| Compound | Space group | Case | Theory | Remark | Result | experiment |
|---|---|---|---|---|---|---|
| ordered Ta0.5Nb0.5N | Imm2, No. 44 | neutral niobium vacancy (V_Nb), supercell size: 36 atoms, reference: pure elements | DFT-PBEsol | - | formation energy 4.0 eV | - |
| lithium tantalate (LiTaO3) | C2/m, No. 12 | - | DFT-r2SCAN | - | computed energy gap 4.7 eV | LiTaO3 (R3c): band gap 4.8 eV (powder, UV-vis diffuse reflectance) |
| B3 aluminum phosphide | - | (110) surface plane, d_slab = 5.8 Å | DFT-HSE06 | - | E_vac − E_CBM 5.0 eV | - |
| A15 CoV3 | - | manganese-for-cobalt substitution (Mn_Co), 1 in every 8 substituted | DFT-PBEsol | - | unit-cell edge length a 4.590 Å; doped-site bond distance d_avg, averaged over the 12 nearest neighbours 2.558 Å; relative change in volume per atom 0.231 % | - |
| GeSi3H | - | freestanding sheet, outermost H replaced by Cl | DFT-PBE | - | E_vac − E_VBM 5.8 eV | - |
| ordered Si0.5Ge0.25Sn0.25 | P3m1, No. 156 | lead-for-tin substitution (Pb_Sn), 1 in every 9 substituted | DFT-PBEsol | - | ΔE_sub 0.7 eV | - |
| ordered Rb0.5Na0.5HO | Pm, No. 6 | neutral oxygen vacancy (V_O) (5-fold site), +1% biaxial strain in the (001) plane of the ordered structure, 36-atom supercell, referenced to the pure elements | DFT-r2SCAN | doubtful: it includes the strain energy of another functional's geometry | formation energy 3.7 eV | - |
| NbInP2Br2 | Pm, No. 6 | - | HSE06@PBE | - | computed min. direct gap 1.362 eV | - |
| palladium selenite (PdSeO3) | - | neutral selenium vacancy (V_Se) in a sheet, supercell of 20 atoms | DFT-HSE06 | doubtful | E_vac − E_VBM 6.9 eV | - |
| scandium(III) selenide (Sc2Se3) | Pnma, No. 62 | (010) surface plane, d_slab = 5.7 Å | DFT-r2SCAN | - | E_vac − E_CBM 4.6 eV | - |
| WTi | Cmmm, No. 65 | (010) surface plane, d_slab = 4.5 Å | DFT-PBEsol | - | mean nearest-neighbour distance 2.601 Å; extent of the slab's atomic coordinates along the surface normal 2.187 Å; min. internuclear distance 2.510 Å | - |
| ordered Hf0.5Ti0.5GeTe4 | Cm, No. 8 | freestanding sheet, thickness of 2 layers | r²SCAN+rVV10 | - | E_vac − E_VBM 4.9 eV | - |
| Y3In2AlGa2N8 | Cm | - | DFT-PBE | - | electron effective mass 0.19 m_e | - |
| magnesium silicon phosphide (MgSiP2) | Pna21, No. 33 | (010) surface plane, d_slab = 8.1 Å | DFT (LDA) | doubtful: it includes the strain energy of another functional's geometry | E_surf 0.9 J/m² | - |
| Li2VO2F | - | (100) film, about 9 Å thick (on the ordered crystal's own axes) | DFT-PBEsol | - | unit-cell edge length a 2.760 Å; b lattice parameter 8.182 Å; mean nearest-neighbour distance 1.910 Å; vertical height h between the lowest and highest atoms 7.551 Å | - |
| PtPdGeSi | Pm | - | DFT-PBE | - | electronic density of states near the Fermi level (within about 0.4 eV) 0.288 states/eV per atom | - |
| In3P2As | Imm2 | (100) surface, 8.3 Å film | HSE06@PBE | - | computed energy gap 1.8 eV | - |
| nickel cobalt sulfide (NiCo2S4) | I41/amd, No. 141 | neutral sulfur vacancy (V_S), supercell of 28 atoms | DFT-PBE | - | mean outward NN displacement Δr around the defect 0.204 Å; displacement d_max of the most displaced host atom 0.337 Å | - |
| CuAu-ordered In0.5Ga0.5Sb | - | neutral gallium antisite on the indium site (Ga_In), supercell size: 32 atoms, reference: pure elements | DFT-PBE | - | formation energy -0.1 eV | - |
| CdH2O2 | - | fluorine-for-oxygen substitution (F_O) in a sheet, 1 in every 14 substituted | SevenNet-0 (machine-learned potential) | - | ΔE_sub -0.2 eV | - |
| FeMgB4 | P6/mmm, No. 191 | (11-20) surface plane, d_slab = 9.0 Å | DFT-PBEsol | - | net magnetization 0.2 μB/atom | - |
| Cd2SSe | Pmn21 | - | HSE06@PBE | - | computed energy gap 1.5 eV | - |
| Zr2TaNbN4 | Pmm2 | - | DFT-r2SCAN | - | electronic density of states near the Fermi level (within about 0.4 eV) 0.331 states/eV per atom | - |
| 3R-tungsten disulfide | - | freestanding sheet, 1L | r²SCAN+rVV10 | - | E_vac − E_VBM 5.9 eV | WS2 (R3m): ionisation energy 5.74 eV (film, 1 layer) |